DFT results

r²SCAN+D3(BJ) predicts that C$_7$H$_3$F$_2$Sb (No. 11) has a V/N of 12.8 A^3/atom.
rev-vdW-DF2 gives GeSbSe (C2/m) a V/N of 28.1 A^3/atom.
r²SCAN+D4 predicts that C$_6$H$_4$N$_2$O (No. 14) has a V/N of 10.2 A^3/atom. Experiment gives C6H4N2O (P21/c) a volume of 10.66 Å³/atom (295 K, diffraction).
r²SCAN gives MgScIr4 (F-43m) (-1% uniaxial strain along [111]) a V/N of 16.4 A^3/atom.
r²SCAN predicts that ZnNi$_2$Sc (No. 123) has a V/N of 13.5 A^3/atom.
PET-OMat-S (machine-learned potential) predicts that Hf3Zr3PtSb2 (P-62m) (+0.5% biaxial strain in the (11-20) plane) has a V/N of 21.9 A^3/atom.
HSE predicts that Ba2SrCdTe4 (P2/m) has a V/N of 38.1 A^3/atom.
r²SCAN+D3(BJ) predicts that NbRe3Se6Te2 (P3m1) has a V/N of 22.2 A^3/atom.